Computed values

| compound | space group | functional | theoretical band gap with SOC [eV] | lab value |
|---|---|---|---|---|
| ZnSiAs2 | I-42d | HSE06 | 1.70 | band gap = 1.7 eV |
| tetragonal cadmium germanium arsenide | I-42d | dielectric-dependent hybrid r2SCAN | 0.48 | band gap = 0.54 eV (chalcopyrite) |
| CuBSe2 | I-42d | dielectric-dependent hybrid r2SCAN | 2.39 | - |
| trigonal tellurium | P3121 | dielectric-dependent hybrid r2SCAN | 0.27 | Te (hexagonal): band gap = 0.32 eV (300 K, direct) |
| tetragonal barium titanate | P4mm | dielectric-dependent hybrid r2SCAN | 3.67 | BaTiO3 (perovskite): band gap = 3.2 eV (approximate, undoped) |
| tetragonal zinc germanium arsenide | I-42d | HSE06 | 1.05 | band gap = 1.15 eV |
| rhombohedral lanthanum aluminate | R-3c | dielectric-dependent hybrid r2SCAN | 6.18 | band gap = 5.6 eV (perovskite) |
| cubic indium antimonide | F-43m | dielectric-dependent hybrid r2SCAN | 0.09 | band gap = 0.18 eV (sphalerite, at Γ) |
| tetragonal copper gallium sulfide | I-42d | dielectric-dependent hybrid r2SCAN | 2.31 | band gap = 2.4 eV |